Simulation summary

Calculations on Al3In2N8Y3 (P2/m, #10) (cell parameters taken from Y3Sc3In2N8) with PBEsol yield a directional harmonic mean hole mass ⟨1/m_h*⟩⁻¹ of 0.636 m_e.
With PBEsol, we obtain for AuBr2Li (R-3m, #166) an atomic volume of 25.5 A^3/atom.
Calculations on Pd3Ta (Pmmn, #59) with PBEsol yield a bulk modulus B_0 of 236 GPa.
Calculations on Ir8Mn (I4/mmm, #139) with vdW-DF-cx yield a net spin moment of 0.15 μB per atom.
Calculations on beta-acetonitrile (C2H3N) (Cmc21) (at 3 GPa) with r²SCAN+D3(BJ) yield an atomic volume of 8.1 A^3/atom. Measurements on C2H3N (Cmc21) at ambient pressure find a volume of 10.74 Å³/atom (206 K, diffraction).
Calculations on ScBiS3 (P-1) (P-1 order with 58% unlike pairs) with PBEsol yield an E − E(P21/m ordering) of 16.48 meV/atom.
With MACE-MPA-0 (machine-learned potential), we obtain for Na2CdGeO4 (I-4) a heat of formation of -1.74 eV/atom.
Calculations on CaIr3NbTa (I4/mmm, #139) with SCAN+rVV10 yield a density of electronic states g(E) within roughly 0.4 eV on either side of the Fermi level of 0.735 states/eV per atom.
With rSCAN, we obtain for rhombohedral Lu6MoO12 (remark: doubtful: it includes the strain energy of another functional's geometry) a heat of formation of -3.58 eV/atom.
With LAK, we obtain for PtRu9 (P-6m2, #187) (10 GPa) a density of electronic states g(E) within roughly 0.2 eV on either side of the Fermi level of 0.815 states/eV per atom.
Calculations on AlNiO3 (R3c, #161) (cell parameters taken from TiNiO3) with MACE-MPA-0 (machine-learned potential) yield a bulk modulus B_0 of 106 GPa.
Calculations on HfTe (P-6m2) with r²SCAN yield an atomic volume of 23.4 A^3/atom.